Computed values

When Ca2(O2)F2 [Cmce] is calculated with DFT (r2SCAN), the atomic volume is 12.4 Å³ per atom.
We ran DFT (r2SCAN) on a (110)-oriented cubic Laves phase HfW₂ surface and found that its γ_surf is 3.33 J/m^2.
When LiSiB [F-43m] is calculated with QSGW with the vertex, the vertex-corrected QSGW band gap is 0.87 eV and the Eg^dir (QSGW + vertex) is 3.27 eV.
When Zn₃₅MoO₃₆ [P3m1] is calculated with r²SCANh, the calculated density is 5.74 g/cm³ and the decomposition energy ΔEd (compound minus competing phases) is 44 meV atom⁻¹.
We ran DFT (r2SCAN) on LaLu₃S₆ [P2₁/m] and found that its me* is 0.69 m_0.
We ran DFT (r2SCAN) on NbMnPd₆ [P4/mmm] and found that its mean surface energy of the equilibrium morphology is 1.703 J/m^2, its flatness of the crystal's equilibrium form is 1.19, its elongation of the Wulff shape is 1, its sphericity of the equilibrium crystal shape is 0.94 and its E_f of a 5 nm nanoparticle is -0.195 eV/atom.
We ran the study of a defect (r²SCAN, against HSE06's band edges) on tin-site nickel in α-PbO2-type tin dioxide [Pbcn] and found that its defect formation energy at mid-gap under the most favorable growth conditions is 2.22 eV.
Measurements on ScCo2 (Fd-3m) find a formation enthalpy of -97.49 kJ/mol (powder, direct synthesis calorimetry). We ran DFT (r2SCAN) on ScCo₂ [Fd-3m] and found that its heat of formation is -0.28 eV/atom.
When a (411)-oriented PdPt₈ surface [I4/mmm] is calculated with DFT (r2SCAN), the γ_surf is 1.85 J/m^2.
We ran DFT (r2SCAN) on Li2MgGeTe4 [I-42m] and found that its atomic volume is 31.0 Å³ per atom.
When InSbTe3 [R3m] is calculated with derived from HSE06, and from the study of doping limits (r²SCAN+rVV10, against HSE06's band edges), the separation of the n-type and p-type Fermi-level pinning energies is 0.72 eV.
When Fe₅Ga₂Si [P4/mmm] is calculated with DFT (r2SCAN), the maximum atomic magnetic moment μ_max is 2.84 Bohr magnetons, the saturation magnetisation μ_0M_s is 1.40 T, the absolute DOS spin polarization at EF is 49 % and the energy of the lowest non-ferromagnetic order relative to the ferromagnetic state is 9 meV per magnetic atom.
When SrPrEuNbO₆ [P-1] is calculated with r²SCAN+rVV10, the atomic volume is 14.7 Å³ per atom.
We ran DFT (r2SCAN) on MgCoNi [Amm2] and found that its magnetization M is 0.66 μB/atom.
We ran r²SCAN+rVV10 on La₃Cu₁₁ [Immm] and found that its calculated density is 7.99 g/cm³, its decomposition energy ΔEd (compound minus competing phases) is 22 meV atom⁻¹, its crystal binding energy relative to isolated atoms is 4.27 eV/atom and its DOS(EF) is 0.39 per eV per atom.
When SnGe7Te8 [R3m] is calculated with r²SCAN+rVV10, the heat of formation is -0.07 eV/atom.
When Mn₃AlC [Pm-3m] is calculated with DFT (r2SCAN), the calculated density is 5.46 g/cm³, the decomposition energy ΔEd (compound minus competing phases) is -8 meV atom⁻¹, the crystal binding energy relative to isolated atoms is 4.36 eV/atom and the DOS(EF) is 0.52 per eV per atom.
We ran DFT (r2SCAN) on Sr₃Nb₂O₈ [R-3m] and found that its r2SCAN high-frequency relative permittivity is 3.43.
When sulfur-site arsenic in sulfuryl fluoride (SO₂F₂) [P4₁2₁2] is calculated with r²SCAN+rVV10, against HSE06's band edges, the donor ionization energy is 7.63 eV, the acceptor ionization energy is 3.54 eV, the min(ET − EV, EC − ET) for the deepest defect level is 3.54 eV, the defect emission peak energy is 3.85 eV and the classical energy barrier to non-radiative capture at the defect is 3.95 eV.
When ZnAlON [P3m1] is calculated with hybrid DFT (HSE06), the calculated smallest direct gap is 3.83 eV.
When BaSn(AsO₄)₂ [C2/m] is calculated with hybrid DFT (HSE06), the min[E_CB2(k) − E_CB1(k)] for k near the CBM (HSE06, up to 5 eV) is 2.45 eV.
We ran DFT (r2SCAN) on the (011) surface of AgMoO2(AsO4) [Pnma] and found that its γ_surf is 0.49 J/m^2.
We ran DFT (r2SCAN) on TaSb [P2₁3] and found that its atomic volume is 19.9 Å³ per atom.
We ran the study of doping limits (r²SCAN, against HSE06's band edges) on zircon-type terbium vanadate and found that its n-type doping limit below the conduction band minimum is -0.99 eV, its p-type doping limit above the VBM is 0.91 eV and its lower of the n-type and p-type doping limits is -0.99 eV.